DFT results

According to GGA-PBEsol, a Ni_Cu center in intermetallic CoCuAl₃ (P3m1) (sublattice concentration 1/6) has a substitution energy of -0.7 eV.
At the GGA-PBE level, Sc₅GaN₆ (scandium gallium nitride) (P2/m) shows a volume of 11 Å³/atom.
At the GGA-PBE level, a v_Ta⁰ center (site 1 of 2) in ZrTa₂C₃ (zirconium tantalum carbide) (Pmmn) (24-atom supercell) shows a density of states within about 0.4 eV of the Fermi level of 0.261 states/eV per atom.
According to PET-MAD-S 1.6 (machine-learned potential), TaNbTe₈ (tantalum niobium telluride) (P422) has a formation energy of -0.3 eV/atom.
According to PBE+D3(BJ), a Bi_Se center (site 1 of 4) in SnPtS₂Se₂ (P3m1) (sublattice concentration 1/12) has a substitution energy of 0.8 eV.
At the GGA-PBEsol level, a (110) film of Cs2WCl6 (about 7 Å thick, with F for the outermost Cl) shows a calculated band gap of 0.0 eV.
At the SevenNet-l3i5 (machine-learned potential) level, a F_O center (next to 1 Cd, 1 Ga and 2 In) in CdInGaO₄ (cadmium indium gallium oxide) (Imma) (sublattice concentration 1/16) shows a substitution energy of -0.6 eV.
According to GGA-PBE, Fe2PtPd (Pmmm) has a volume of 14 Å³/atom.
At the PET-MAD-S 1.6 (machine-learned potential) level, rock-salt RbBr (Fm3̄m) shows a volume of 42 Å³/atom. Measurements on it find a volume of 40.65 Å³/atom (diffraction).
At the MACE-MPA-0 (machine-learned potential) level, Co₄NiSi₁₀ (cobalt nickel silicide) (R3̄m) shows an elastic constant C44 of 60.15 GPa and a Poisson's ratio (Hill average) of 0.337.
According to HSE06@PBE, a (112̄0)-oriented surface of MgBeO₂ (magnesium beryllium oxide) (P3m1) (7.5 Å thick layer) has an ionization potential of 6.7 eV.
At the HSE06@PBE level, a (112̄0)-oriented surface of GaBAs₂ (R3m) (11.2 Å thick layer) shows a calculated smallest direct gap of 1.274 eV.
According to DFT-LDA, a Co_Ni⁰ center in intermetallic CoNi (R3̄m) (32-atom supercell) has a density of states within about 0.4 eV of the Fermi level of 1.296 states/eV per atom, a spin polarisation near the Fermi level of -57.67 %, a net spin moment of the cell of 36.12 μB and a largest spin moment on one atom of 1.587 μB.
At the r2SCAN meta-GGA level, the (001) surface of Ag2CO3 (P21/m) (4.9 Å film) shows a mean distance to the nearest neighbour of 1.557 Å, a distance between the film's outermost nuclei of 3.386 Å and a shortest distance between two atoms of 1.270 Å.
According to r2SCAN meta-GGA, ferroelectric LiNbO3 (R3c) has a volume of 11 Å³/atom. In the lab, LiNbO3 (R3c) shows a volume of 10.62 Å³/atom (diffraction).
According to GGA-PBEsol, a thin (010)-oriented layer of PtNiSi₂ (platinum nickel silicide) (slab thickness of about 12 Å, indexed in the ordered cell, Pt atoms nearest the surface replaced with Co) has a density of states within about 0.2 eV of the Fermi level of 0.462 states/eV per atom.